Simulation summary

Formula & Space group & System & Functional & Remark & Result & experiment \\
\hline
palmierite-type Ba3Nb2O8 & - & - & DFT-r2SCAN & - & V/N 17.4 Å^3/atom & volume 17.29 Å³/atom (diffraction) \\
monolayer SnO on NbSe2 & - & - & r2SCAN+rVV10 with HSE06 band edges & this method failed a lab check: a barrier's change between two contacts, against spectra & electron injection barrier 3.03 eV; hole injection barrier 0.962 eV & - \\
CsCl (110) (Pm-3m)/RbAu (110) (Pm-3m) heterostructure & - & - & r2SCAN+rVV10 with HSE06 band edges & - & ΔEv (film relative to the substrate) -3.88 eV; ΔEc (film relative to the substrate) 2.53 eV & - \\
NaF (100) (Fm-3m)/Mg2Sn (110) (Fm-3m) heterostructure & - & - & r2SCAN+rVV10 with HSE06 band edges & - & ΔEv (film relative to the substrate) -7.09 eV; ΔEc (film relative to the substrate) 1.71 eV & - \\
TiN (100) (Fm-3m)/SiO2 (001) (P43212) & - & - & r2SCAN+rVV10 with HSE06 band edges & this method failed a lab check: a barrier's change between two metals on one substrate & electron injection barrier 2.23 eV; hole injection barrier 5.36 eV & - \\
TaN-terminated ε-TaN-structured TaN (11−21) with a W (110) overlayer & - & - & r2SCAN+rVV10 & - & work of separation W_sep 3.61 J/m²; work of adhesion (lesser of the work of separation and twice the metal surface energy) 3.61 J/m²; equilibrium contact angle 94.5 °; film–substrate separation 2.02 Å & - \\
InF3 (10-14) (R-3c) with a HfGe2 (010) (Cmcm) overlayer, coincidence cell 2 & - & - & r2SCAN+rVV10 & this method failed a lab check: work of separation & work of separation W_sep 2.01 J/m² & - \\
BP (111)B (F-43m) with a Sr (0001) (P63/mmc) overlayer & - & - & r2SCAN+rVV10 & - & shortest interatomic distance across the interface 3.04 Å; interfacial dipole shift -1.83 eV & - \\
KCl (100) (Fm-3m)/InSb (110) (F-43m) heterostructure & - & - & r2SCAN+rVV10 with HSE06 band edges & - & ΔEv (film relative to the substrate) -3.76 eV; ΔEc (film relative to the substrate) 2.74 eV & - \\
MoSe2 (0001) (P63/mmc)/Ga2AsP (001) (P-4m2) [zincblende (100)] heterostructure & - & - & r2SCAN+rVV10 with HSE06 band edges & - & ΔEv (film relative to the substrate) -0.627 eV; ΔEc (film relative to the substrate) -0.986 eV & - \\
ZnS (111)A (F-43m)/GaSe (0001) (P63/mmc) heterostructure & - & - & r2SCAN+rVV10 with HSE06 band edges & - & ΔEv (film relative to the substrate) 0.110 eV; ΔEc (film relative to the substrate) 1.72 eV & - \\
SiH on HfNCl & - & - & r2SCAN+rVV10 with HSE06 band edges & - & ΔEc (top layer relative to the bottom layer) 1.44 eV & - \\
BaTe (100) (Fm-3m) with a SrTiO3 (100) (Pm-3m) overlayer & - & - & r2SCAN+rVV10 & - & work of separation W_sep 0.607 J/m²; shortest interatomic distance across the interface 2.72 Å; interfacial dipole shift 0.0461 eV & - \\
I4/mcm Ta2B(001) on P4/nmm LiOH(001) & - & - & r2SCAN+rVV10 with HSE06 band edges & this method failed a lab check: a barrier's change between two metals on one substrate & electron injection barrier 1.09 eV; hole injection barrier 5.10 eV & - \\
bilayer with TeO2 on top of PtO2 & - & - & r2SCAN+rVV10 & - & interlayer adhesion energy 17.2 meV/Å^2; interfacial distance 2.69 Å; dipole-induced potential step at the interface -0.144 eV & - \\
YF3 (001) with a Ce (001) overlayer & - & - & r2SCAN+rVV10 with HSE06 band edges & - & electron injection barrier 2.62 eV & - \\
In0.9375Ga0.0625As/AlAs0.1875Sb0.8125 on In0.875Al0.125As(001) & - & - & HSE06 with spin–orbit coupling & - & ΔEc (second layer relative to the first layer) 1.26 eV; ΔEv (first layer relative to the second layer) -0.132 eV; computed bandgap of the first layer 0.322 eV; computed bandgap of the second layer 1.45 eV & - \\
Cu2O (111) (Pn-3m)/Ba5Nb4O15 (0001) (P-3m1) heterostructure & - & - & r2SCAN+rVV10 with HSE06 band edges & - & ΔEv (film relative to the substrate) 2.59 eV; ΔEc (film relative to the substrate) 0.436 eV & - \\
CuS2 (100) (Pa-3)/LiH (100) (Fm-3m) & - & - & r2SCAN+rVV10 with HSE06 band edges & this method failed a lab check: a barrier's change between two metals on one substrate & electron injection barrier 3.50 eV; hole injection barrier 0.464 eV & - \\
RbI (100) (Fm-3m) with an AgBr (100) (Fm-3m) overlayer & - & - & r2SCAN+rVV10 & - & work of separation W_sep 0.317 J/m²; shortest interatomic distance across the interface 2.85 Å; interfacial dipole shift 1.33 eV & - \\
bilayer with HfS2 on top of Mo0.5W0.5Se2 & - & - & HSE06 with r2SCAN's spin-orbit shift & - & computed bandgap of the bottom layer 1.76 eV; computed bandgap of the top layer 2.01 eV & - \\
PbSn3O8 & P2/m, monoclinic & face: (1 0 0) & DFT-r2SCAN & - & proportion of the equilibrium crystal habit covered by {100} faces 14 % & - \\
Sr3Sn2O7 (100) (Cmcm) with a LiF (100) (Fm-3m) overlayer & - & - & r2SCAN+rVV10 & - & work of separation W_sep 0.647 J/m²; shortest interatomic distance across the interface 1.88 Å; interfacial dipole shift 0.306 eV & - \\
R-3c Al2O3(01-12) on P212121 ZnO2H2(101), fit 2 & - & - & r2SCAN+rVV10 & - & work of separation W_sep 1.83 J/m²; shortest interatomic distance across the interface 1.87 Å; interfacial dipole shift 0.896 eV & - \\